Simulation summary

Cs3TmFe2O6 (Pnnm)
functional: PBE+U
volume: 21.3 Å³/atom

Ge3N4 (P31c)
functional: r²SCAN
volume: 12.4 Å³/atom

CuAu-ordered InGaSb2 (P-4m2)
functional: SevenNet-l3i5 (machine-learned potential)
volume: 33.1 Å³/atom

GeSi4 (R3m)
functional: GFN1-xTB (tight binding)
volume: 22.4 Å³/atom

Cs2HfMgBr6 (P-3m1)
functional: PBEsol
volume: 31.9 Å³/atom

MgNi2Sn (Fm-3m)
functional: SevenNet-l3i5 (machine-learned potential)
volume: 14.6 Å³/atom
experimental value: volume = 14.17 Å³/atom (diffraction)

TiZrN2 (P-6m2), +2% (10-10) biaxial strain
functional: PBE
volume: 11.3 Å³/atom

MgInAlO4 (R3m)
functional: PBEsol
volume: 11.2 Å³/atom

wurtzite CuI, +1% [0001] uniaxial strain
functional: GFN1-xTB (tight binding)
volume: 29.8 Å³/atom
experimental value: unstrained CuI (P63mc): volume = 28.51 Å³/atom (diffraction)

LaRhGe3 (I4mm), -1.5% (110) biaxial strain
functional: optB88-vdW
volume: 20.6 Å³/atom

NaAlAsI (Fmmm)
functional: PBE
volume: 28.1 Å³/atom

HfPtSi (Pnma), +1.2% (001) biaxial strain
functional: PBEsol
volume: 16.0 Å³/atom
experimental value: unstrained HfPtSi (Pnma): volume = 15.91 Å³/atom (diffraction)

MgS (R3m)
functional: PET-OMAD-S (machine-learned potential)
volume: 22.5 Å³/atom
experimental value: MgS (Fm-3m): volume = 17.61 Å³/atom (diffraction)

InGaScAlO6 (R3), +0.5% uniaxial strain along [0001]
functional: CHGNet 0.3.0 (machine-learned potential)
volume: 10.9 Å³/atom

LiPt2Sn (P6_3/mmc), +0.75% (0001) biaxial strain
functional: MACE-MPA-0 (machine-learned potential)
volume: 18.3 Å³/atom

Hf2ZrTiSi4 (Pm)
functional: PET-MAD-S 1.6 (machine-learned potential)
volume: 16.6 Å³/atom

NbVN2 (P-6m2)
functional: PBEsol
volume: 9.6 Å³/atom

Ti2CN (Pmmm), P4/mmm site ordering
functional: PBEsol
volume: 9.6 Å³/atom

FeNi2O4 (Fd-3m), -0.75% (001) biaxial strain
functional: PBEsol
remark: doubtful
volume: 9.1 Å³/atom

K2OsCl5Br (I4mm), +3% (001) biaxial strain
functional: PBE
volume: 29.2 Å³/atom

MgCdHf2O6 (R3)
functional: PBEsol
volume: 12.1 Å³/atom

BaSrOTe (P4/mmm)
functional: LDA
volume: 29.6 Å³/atom

Mn2SSe (R-3m)
functional: PBEsol
volume: 17.1 Å³/atom

Sc7InN8 (P2/m), external pressure of 6 GPa
functional: PBE
volume: 11.4 Å³/atom